- tetragonal Sc4GeSe3 (space group I4/mmm, No. 139), neutral nitrogen in an interstitial position, 32-site supercell: HSEsol electronic density of states near the Fermi level (within about 0.4 eV) 0.288 states/eV per atom
- tetragonal HfIrCoAl (space group I-4m2, No. 119): DFT (r2SCAN) calculated band-gap energy 0.0 eV
- monoclinic Cu11Sb3 (space group Pm, No. 6), neutral copper monovacancy (site 2 of 11), Cu-rich environment, 28 atoms per supercell: DFT (r2SCAN) formation energy -0.1 eV
- ZrTa5NiGe2 (space group Amm2): DFT (r2SCAN) formation energy per atom -0.3 eV atom⁻¹
- (11-20) rhombohedral Mg2Cd3SSe4 surface (space group R3m, No. 160), 6.3 Å thick layer: DFT (LDA) E_surf 0.6 J m-2
- cubic ScAgZnAl (space group F-43m, No. 216), gallium incorporated on the aluminum sublattice, 1/8 substitution: PET-OMat-S (machine-learned potential) ΔE_sub 0.2 eV
- monoclinic Sn2GeSi2 (space group C2/m, No. 12), antimony incorporated on the germanium sublattice, 1/6 substitution: rev-vdW-DF2 (remark: doubtful) electronic density of states near the Fermi level (within about 0.4 eV) 0.300 states/eV per atom
- (010) orthorhombic Cd2ZnSe3 surface (space group Imm2, No. 44), 12.6 Å thick layer: hybrid DFT (HSE06) calculated band-gap energy 2.1 eV [observed: bulk Cd2ZnSe3 (alloy, P63mc): band gap = 1.99 eV (295 K, photoluminescence)]